Simulation summary

Mo2InC (molybdenum indium carbide) (R3m); r2SCAN; D_calc: 9.100 g/cm^3; mean NN distance: 2.328 angstrom; lattice constant a: 3.093 angstrom; unit-cell parameter c: 21.06 angstrom; ⟨d⟩ from the Mo site to its 3 NNs: 2.119 angstrom
intermetallic Mg2Cu2Al (Immm); r2SCAN; D_calc: 4.157 g/cm^3; mean NN distance: 2.552 angstrom; lattice constant a: 4.089 angstrom; unit-cell parameter b: 5.097 angstrom; unit-cell parameter c: 7.769 angstrom; ⟨d⟩ from the Cu site to its 10 NNs: 2.669 angstrom
intermetallic ScPt2Ga (P4/mmm); r2SCAN; D_calc: 12.89 g/cm^3; mean NN distance: 2.760 angstrom; lattice constant a: 3.373 angstrom; unit-cell parameter c: 5.715 angstrom; ⟨d⟩ from the Pt site to its 14 NNs: 2.961 angstrom
Y2HfN3 (yttrium hafnium nitride) (P-3m1); r2SCAN; D_calc: 8.215 g/cm^3; mean NN distance: 2.337 angstrom; lattice constant a: 3.346 angstrom; unit-cell parameter c: 8.306 angstrom; ⟨d⟩ from the N site to its 6 NNs: 2.379 angstrom
In4GaAlP6 (P3m1); r2SCAN; D_calc: 4.291 g/cm^3; mean NN distance: 2.459 angstrom; lattice constant a: 4.061 angstrom; unit-cell parameter c: 20.10 angstrom; average P-site bond length (first coordination sphere): 2.493 angstrom
ordered Mg0.5Hg0.5PbAs1.5P0.5 (P1); r2SCAN; D_calc: 6.431 g/cm^3; mean NN distance: 2.597 angstrom; lattice constant a: 6.111 angstrom; unit-cell parameter b: 6.170 angstrom; unit-cell parameter c: 7.496 angstrom; ⟨d⟩ from the Pb site to its 4 NNs: 2.699 angstrom
ordered MgGe2Te1.5Se1.5 (Cm); PBEsol; D_calc: 5.558 g/cm^3; mean NN distance: 2.749 angstrom; lattice constant a: 20.91 angstrom; unit-cell parameter b: 4.068 angstrom; unit-cell parameter c: 7.128 angstrom; lattice angle β of the conventional cell: 109.1 deg
SrAlPd2Ga (I-4m2); r2SCAN; D_calc: 6.533 g/cm^3; mean NN distance: 2.692 angstrom; lattice constant a: 4.254 angstrom; unit-cell parameter c: 11.16 angstrom; ⟨d⟩ from the Al site to its 4 NNs: 2.535 angstrom
Cs2SrSn2Se2S2 (C2/m); HSE06; D_calc: 4.353 g/cm^3; mean NN distance: 2.879 angstrom; lattice constant a: 18.69 angstrom; unit-cell parameter b: 4.165 angstrom; unit-cell parameter c: 8.777 angstrom; lattice angle β of the conventional cell: 114.8 deg
intermetallic Ti3Ir2Ga3 (P-62m); r2SCAN; D_calc: 9.733 g/cm^3; mean NN distance: 2.656 angstrom; lattice constant a: 7.003 angstrom; unit-cell parameter c: 2.961 angstrom; ⟨d⟩ from the Ir site to its 9 NNs: 2.650 angstrom
KLi2Sb (potassium lithium antimonide) (R3m); r2SCAN; D_calc: 2.382 g/cm^3; mean NN distance: 2.875 angstrom; lattice constant a: 4.793 angstrom; unit-cell parameter c: 18.37 angstrom; ⟨d⟩ from the Sb site to its 6 NNs: 2.798 angstrom
Ca2Mn3As2O2 (I-4m2); r2SCAN; D_calc: 4.883 g/cm^3; mean NN distance: 2.355 angstrom; lattice constant a: 4.017 angstrom; unit-cell parameter c: 17.99 angstrom; ⟨d⟩ from the Ca site to its 4 NNs: 2.528 angstrom
Rb2Zn2AsSb (P-6m2); r2SCAN; D_calc: 4.429 g/cm^3; mean NN distance: 2.930 angstrom; lattice constant a: 4.409 angstrom; unit-cell parameter c: 11.10 angstrom; ⟨d⟩ from the Rb site to its 12 NNs: 3.766 angstrom
ordered PtSe0.5S0.5 (Fmmm); r2SCAN; D_calc: 10.33 g/cm^3; mean NN distance: 2.365 angstrom; lattice constant a: 7.161 angstrom; unit-cell parameter b: 7.165 angstrom; unit-cell parameter c: 12.57 angstrom; mean separation ⟨d⟩ between sulfur and its 4 closest neighbors: 2.355 angstrom
intermetallic MnFe2Ru (I4/mmm); PBEsol; D_calc: 10.19 g/cm^3; mean NN distance: 2.488 angstrom; lattice constant a: 3.519 angstrom; unit-cell parameter c: 7.046 angstrom; ⟨d⟩ from the Ru site to its 12 NNs: 2.489 angstrom
SbP3 (R3); r2SCAN; D_calc: 3.869 g/cm^3; mean NN distance: 2.317 angstrom; lattice constant a: 8.446 angstrom; unit-cell parameter c: 4.475 angstrom; ⟨d⟩ from the Sb site to its 3 NNs: 2.613 angstrom
BaFeO3 (barium iron oxide) (Pm-3m), (001) biaxial strain, ε = -1.5%; PBEsol; D_calc: 6.953 g/cm^3; mean NN distance: 2.082 angstrom; shortest bond length from O to its first coordination sphere: 1.913 angstrom; longest O bond length in the first coordination shell: 1.967 angstrom; (001) out-of-plane strain: 1.287 %; vs expt.: unstrained BaFeO3 (perovskite type): density = 6.303 g/cm³ (X-ray cell volume)
NbMo2C2N (Amm2); PBEsol; D_calc: 8.631 g/cm^3; mean NN distance: 2.185 angstrom; lattice constant a: 2.818 angstrom; unit-cell parameter b: 8.739 angstrom; unit-cell parameter c: 5.044 angstrom; ⟨d⟩ from the Mo site to its 6 NNs: 2.182 angstrom
intermetallic Ti3CuAl2 (P3m1); PBEsol; D_calc: 4.624 g/cm^3; mean NN distance: 2.722 angstrom; lattice constant a: 2.871 angstrom; unit-cell parameter c: 13.13 angstrom; ⟨d⟩ from the Ti site to its 12 NNs: 2.807 angstrom
CsBeAs (cesium beryllium arsenide) (P63/mmc); r2SCAN; D_calc: 4.541 g/cm^3; mean NN distance: 2.755 angstrom; lattice constant a: 3.915 angstrom; unit-cell parameter c: 11.95 angstrom; minimum nearest-neighbour distance for Be: 2.260 angstrom
BaScSiF (P4/nmm); r2SCAN; D_calc: 3.780 g/cm^3; mean NN distance: 2.697 angstrom; lattice constant a: 4.647 angstrom; unit-cell parameter c: 9.332 angstrom; ⟨d⟩ from the Sc site to its 4 NNs: 2.709 angstrom
La2YLuO6 (lanthanum yttrium lutetium oxide) (P21/c); r2SCAN; D_calc: 7.082 g/cm^3; mean NN distance: 2.248 angstrom; lattice constant a: 5.850 angstrom; unit-cell parameter b: 6.051 angstrom; unit-cell parameter c: 10.27 angstrom; lattice angle β of the conventional cell: 124.6 deg
NbO (niobium oxide) (P-6m2); r2SCAN; D_calc: 8.108 g/cm^3; mean NN distance: 2.292 angstrom; lattice constant a: 2.832 angstrom; unit-cell parameter c: 3.211 angstrom; ⟨d⟩ from the O site to its 6 NNs: 2.292 angstrom; vs expt.: NbO (Pm-3m): density = 7.3 g/cm³ (X-ray)
intermetallic AlCo2Ni (P4/mmm); r2SCAN; D_calc: 7.509 g/cm^3; mean NN distance: 2.424 angstrom; lattice constant a: 3.429 angstrom; unit-cell parameter c: 3.829 angstrom; ⟨d⟩ from the Al site to its 12 NNs: 2.521 angstrom
KNO2 (Amm2); r2SCAN; D_calc: 2.267 g/cm^3; mean NN distance: 1.656 angstrom; lattice constant a: 3.379 angstrom; unit-cell parameter b: 6.450 angstrom; unit-cell parameter c: 5.721 angstrom; ⟨d⟩ from the K site to its 10 NNs: 2.976 angstrom; vs expt.: KNO2 (phase not stated): density = 1.92 g/cm³ (298 K)
HfVF6 (hafnium vanadium fluoride) (Fm-3m); r2SCAN; D_calc: 4.253 g/cm^3; mean NN distance: 2.008 angstrom; lattice constant a: 8.125 angstrom; ⟨d⟩ from the V site to its 6 NNs: 2.062 angstrom; vs expt.: a = 8.042 Å (diffraction)
intermetallic Zr2PtPd (Cmmm); r2SCAN; D_calc: 10.89 g/cm^3; mean NN distance: 2.903 angstrom; lattice constant a: 5.922 angstrom; unit-cell parameter b: 7.190 angstrom; unit-cell parameter c: 3.466 angstrom; ⟨d⟩ from the Zr site to its 12 NNs: 3.006 angstrom
MgAg2SiSe4 (I-42m); r2SCAN; D_calc: 5.266 g/cm^3; mean NN distance: 2.456 angstrom; lattice constant a: 7.516 angstrom; unit-cell parameter c: 6.521 angstrom; ⟨d⟩ from the Mg site to its 8 NNs: 3.061 angstrom
ordered Zn0.5Hg0.5InF5 (P-1); HSE06; D_calc: 5.323 g/cm^3; mean NN distance: 2.049 angstrom; lattice constant a: 5.289 angstrom; unit-cell parameter b: 5.810 angstrom; unit-cell parameter c: 8.022 angstrom; mean separation ⟨d⟩ between zinc and its 6 closest neighbors: 2.055 angstrom
intermetallic ScNi4Cd (F-43m); r2SCAN; D_calc: 8.243 g/cm^3; mean NN distance: 2.540 angstrom; lattice constant a: 6.811 angstrom; ⟨d⟩ from the Cd site to its 16 NNs: 2.854 angstrom
YInTe2 (yttrium indium telluride) (R-3m); r2SCAN; D_calc: 5.585 g/cm^3; mean NN distance: 3.181 angstrom; lattice constant a: 4.417 angstrom; unit-cell parameter c: 24.23 angstrom; ⟨d⟩ from the Te site to its 6 NNs: 3.259 angstrom
B2 NiAl (Pm-3m), ε_[110] = +2%, uniaxial; r2SCAN; D_calc: 6.000 g/cm^3; mean NN distance: 2.473 angstrom; shortest bond length from Al to its first coordination sphere: 2.473 angstrom; longest Al bond length in the first coordination shell: 2.504 angstrom; average strain perpendicular to the loading direction: -0.460 %; vs expt.: unstrained NiAl (Pm-3m): density = 5.86 g/cm³